Computed values

[DFT (r2SCAN)] MgZr₇O₁₅ (#2): ΔHf = -3.62 eV per atom
[DFT (r2SCAN)] DyCoGa₅ (#123): 300 K resistivity of 8-nm-wide square nanowires calculated with the r²SCAN functional = 24.5 μΩ·cm
[DFT (r2SCAN)] Ti3BeB5 (Imma): magnetic moment = 0.00 μB per atom
[hybrid DFT (HSE06)] Hg₂Cd₂ZnTe₅ (#119): calculated VBM–CBM gap = 0.88 eV
[r²SCAN, Reuss's bound at 300 K] BeAl₃₁As₃₂ (#215): r2SCAN Reuss-averaged bulk modulus at 300 K = 73.8 GPa
[DFT (r2SCAN)] r-BS (#166): calculated VBM–CBM gap = 2.56 eV; vs measured: band gap 3.1 eV (rhombohedral layered r-BS, powder, 300 K, UV-visible absorption spectroscopy)
[DFT (r2SCAN)] Mg6SnO3 (P-3m1), (01-14) surface: electron work function = 3.04 eV
[r²SCAN+U] AgPb₂Cu₂V₃O₁₂ (#142): volume per atom = 12.9 Å³/atom
[r²SCAN+rVV10] GeTe4 (I-42d), (213) surface (remark: perhaps lowered by a distortion): γ_surf = 0.35 J m-2
[linear response in r²SCAN] rock-salt NbC: electron-phonon coupling strength = 1.00; vs measured: electron–phonon coupling constant 0.72
[DFT (r2SCAN)] Mg₃Rh₃In (#166): r.m.s. velocity on the Fermi surface = 6.32 10⁵ m/s
[DFT (r2SCAN)] Nb₇Bi (#229): magnetic moment = 0.00 μB per atom
[DFT (r2SCAN)] SrO₂ (#205): calculated density = 4.17 g/cm3, energy relative to the most stable decomposition products = 110 meV atom⁻¹, atomization energy per atom = 4.48 eV per atom; vs measured: SrO2 (tetragonal, I4/mmm): density 4.78 g/cm³ (298 K)
[r²SCAN+rVV10] CrVO₂(OH)₂ (#31): volume per atom = 8.3 Å³/atom
[DFT (PBEsol)] DyCuAu (#107): incompressibility = 106 GPa
[DFT (r2SCAN)] pyrochlore Gd₂Ge₂O₇, (1 1 1) surface plane (remark: may be polar): γ_surf = 1.59 J m-2
[hybrid DFT (HSE06)] Al₂O₃ (#12): calculated Eg^dir = 6.20 eV; vs measured: Al2O3 (α, R-3c): band gap 8.8 eV (direct)
[DFT (r2SCAN)] Zr3Be2Ge2 (Immm): ΔHf = -0.75 eV per atom
[DFT (r2SCAN)] CdMnS₂ (#156): ΔHf = -0.95 eV per atom
[DFT (r2SCAN)] ZrCuSiAs-type LaZnAsO (#129), temperature: 300: r2SCAN Boltzmann-transport lattice thermal conductivity κl along the best-conducting direction at 300 K = 7.35 W/m·K, r2SCAN-BTE orientationally averaged lattice thermal conductivity at 300 K in the isotopically pure limit = 5.96 W/m·K, fractional four-phonon contribution to the inverse lifetime of heat-carrying phonons at 300 K from Boltzmann transport theory at the r2SCAN level = 6.8 %, MFP below which phonons contribute 50% of κ_lat at 300 K (r²SCAN, BTE) = 19.9 nm, r2SCAN-BTE κl ∥ a at 300 K = 7.35 W/m·K, lattice thermal conductivity along the b axis at 300 K (BTE, r2SCAN) = 7.35 W/m·K
[HSE06, intrinsic part, bands filled at 300 K] IrGaGe (P4mm): HSE06 SHC = 714 ħ/e S/cm, collinear spin Hall conductivity from HSE06 with spins parallel to the spin current = 6 ħ/e S/cm
[r²SCAN+U] CmVO₄ (#14), temperature: 600: four-phonon contribution to the total scattering rate of heat-carrying phonons at 600 K (BTE, r2SCAN+U) = 16.8 %, phonon mean free path at 50% cumulative lattice thermal conductivity at 600 K (BTE, r2SCAN+U) = 5.1 nm
[r²SCAN+rVV10] Li₃SrNiBi₅ (#11): ΔHf = -0.43 eV per atom
[r²SCAN+rVV10] La₃BiO (#221): calculated density = 8.29 g/cm3, energy relative to the most stable decomposition products = 99 meV atom⁻¹, atomization energy per atom = 5.33 eV per atom, DOS at EF = 1.01 per eV per atom
[ensemble Monte Carlo (on r²SCAN's valleys corrected by HSE06)] Cu2InBS4 (I-4): electron ⟨v⟩ over the first 50 nm travelled at F = 100 kV/cm = 1.96 10⁷ cm/s, electron drift velocity vd at E = 100 kV/cm = 1.16 10⁷ cm/s
[r²SCAN+U] Cs₁₂Cu₅V₆O₂₄ (#2): calculated density = 4.12 g/cm3, energy relative to the most stable decomposition products = 31 meV atom⁻¹
[DFT (r2SCAN)] SrCaN4 (I41/amd): volume per atom = 14.3 Å³/atom
[r²SCAN+rVV10] Rb2SnCl2F2 (Pnma), (001) surface: γ_surf = 0.16 J m-2
[HSE06+D3] LiBe₃NOF₈ (#146): ΔHf = -2.67 eV per atom
[r²SCAN+rVV10] TiNb₂ (#164), without spin polarization: volume per atom = 17.6 Å³/atom
[AMSET without the carriers' screening of phonons (r²SCAN's bands fitted to HSE06's, with spin-orbit coupling)] Ga₂Te₅ (#87), temperature: 600, bands: hse06, carriers: electrons, doping: 19: AMSET-calculated electron mobility μe at 600 K = 85 cm²/Vs, electron drift mobility along the second-best axis at T = 600 K from AMSET = 70 cm²/Vs, polar optical phonon (POP) fraction of intrinsic electron scattering at 600 K = 96 %, Fröhlich scattering rate for electrons in the pristine material at 600 K = 71.5 per ps, μn from AMSET at 600 K and 10¹⁹ electrons/cm³ = 75 cm²/Vs, electrical conductivity σ calculated with AMSET for 10¹⁹ cm⁻³ electron doping at 600 K = 120 S/cm
[r²SCAN+rVV10] CdAs₂ (#33): volume per atom = 27.1 Å³/atom